Computed values

Task: estimate the DFT-r2SCAN result for orthorhombic Co3Ge (space group Cmcm) (in the ferromagnetic phase) (remark: doubtful: it relaxed to a cell whose proportions differ from the given one's by over 8%).
Answer: magnetic moment per atom 1.03 Bohr magnetons per atom

Task: estimate the vdW-DF3-opt2 result for monoclinic In4PAsBiSb (space group Pm) (remark: doubtful: it includes the strain energy of another functional's geometry).
Answer: E_form -0.05 eV per atom

Q: What does HSEsol give for monoclinic In2Cu2Te3S (space group C2) (+2.4% [001] uniaxial strain)?
A: The calculated Eg is 0.91 eV.

Task: estimate the GW (G0W0@HSE06) result for rhombohedral GaB4N3P2 (space group R3m).
Answer: calculated Eg 1.60 eV

Q: What does DFT-PBEsol give for hexagonal SnNi7 (space group P-6m2) (-1.2% (0001) biaxial strain)?
A: The density of states N(E) averaged over approximately EF ± 0.2 eV is 1.535 states/eV per atom, the spin polarization near EF is -58.29 %, the largest atomic spin magnetic moment is 0.527 μB, the E(ε) − E(0) is 4.104 meV per atom and the mean in-plane normal stress in the tension-positive convention is -4.824 GPa.

Task: estimate the PET-OMat-S (machine-learned potential) result for rhombohedral Ni2Mn3CoFe2 (space group R3m).
Answer: B0 75 GPa

Task: estimate the rVV10 result for monoclinic C4O2S4 (space group P2_1/c) (P = 1 GPa).
Answer: atomic volume 15.6 Å^3/atom
Experimentally, C4O2S4 (P21/c) at ambient pressure has a volume of 17.27 Å³/atom (293 K, diffraction).

Q: What does DFT-PBEsol give for orthorhombic VZrHf2N4 (space group Pmmm) (P = 3 GPa) (remark: doubtful: the run may have ended in a false, metastable or unconverged electronic or spin state)?
A: The density of states N(E) averaged over approximately EF ± 0.2 eV is 0.483 states/eV per atom and the largest atomic spin magnetic moment is 0.000 μB.